{"compound": "alpha-GeSe", "space_group": "Pnma, no. 62", "method": "DFT-LDA", "calculated band gap [eV]": 0.2, "lab value": "band gap = 1.14 eV (orthorhombic, single crystal)"}